{"compound": "orthorhombic CoSn2O5", "space_group": "Cmcm, no. 63", "system": "temperature: 600 K", "method": "r2SCAN+U", "3rd-order/2nd-order force ratio in percent for thermal displacements with classical statistics": 20, "percentage of the inverse lifetime of heat-carrying phonons due to four-phonon collisions": 18, "off-diagonal contribution to lattice thermal conductivity in percent": 16}
{"compound": "elpasolite Rb2KBiF6", "method": "HSE06", "ε_∞": 2.09, "refractive index": 1.45, "optical birefringence": 0.000, "below-gap reflectance": 0.033, "electronic polarizability α_e [Å³ per formula unit]": 13.6}
{"compound": "cubic Mn", "space_group": "I-43m, no. 217", "method": "r2SCAN", "ZPE-induced relative change in equilibrium volume [% of volume]": 0.71, "equilibrium volume at 300 K [Å3/atom]": 14.56, "ρ(300 K) [g/cc]": 6.26, "bulk modulus K_0 in the static approximation [GPa]": 64, "volumetric elastic modulus at 0 K [GPa]": 63, "volumetric elastic modulus at 300 K [GPa]": 61, "observed": "volume 12.21 Å³/atom (298 K, diffraction), density 7.44 g/cm³ (alpha, 293 K), bulk modulus 124 GPa (compressibility)"}
{"compound": "orthorhombic KNd2CuS4", "space_group": "Cmcm, no. 63", "system": "temperature: 300 K", "method": "r2SCAN", "heat-carrier mean free path (median) [nm]": 28, "median group velocity of heat-carrying phonons [km/s]": 2.2, "median τ_ph (heat carriers) [ps]": 12}
{"compound": "orthorhombic MoP2O8", "space_group": "P21212, no. 18", "method": "r2SCAN+rVV10 and r2SCAN", "highest electromechanical coupling k² in the thickness-shear mode [%]": 0.1, "max. e31,f (clamped film) [C/m²]": 0.06, "energy harvesting figure of merit in the optimum orientation [GPa]": 0.05}
{"compound": "Ti3GaC2 MAX phase", "method": "r2SCAN", "mean linear CTE at 300 K [×10⁻⁶ K⁻¹]": 7.0, "mean coefficient of linear thermal expansion from 300 to 1000 K [×10⁻⁶ K⁻¹]": 8.2, "coefficient of thermal expansion at 300 K in the full quasiharmonic approximation [×10⁻⁶ K⁻¹]": 7.2, "electronic part of the thermal expansion [×10⁻⁶ K⁻¹]": 0.1, "thermodynamic Gruneisen parameter (300 K)": 1.39, "(∂P/∂T)_V at 300 K [MPa/K]": 3.5}
{"compound": "monoclinic IrSbS4", "space_group": "C2/m, no. 12", "method": "r2SCAN+rVV10", "max. phonon frequency [cm-1]": 365, "average phonon frequency [cm-1]": 242, "Debye temperature from the mean lattice vibrational frequency [K]": 464, "largest frequency gap in the phonon band structure [cm-1]": 19, "zero-point vibrational energy [meV/atom]": 45.0, "constant-volume specific heat (Cv, 298 K) [J/(g K)]": 0.298}
{"compound": "monoclinic SrGaTaO5", "space_group": "C2/c, no. 15", "method": "r2SCAN", "one-dimensional rms displacement of Sr atoms at 0 K [Å]": 0.043, "one-dimensional rms displacement of Ga atoms at 0 K [Å]": 0.036, "one-dimensional rms displacement of Ta atoms at 0 K [Å]": 0.028, "one-dimensional rms displacement of O atoms at 0 K [Å]": 0.057}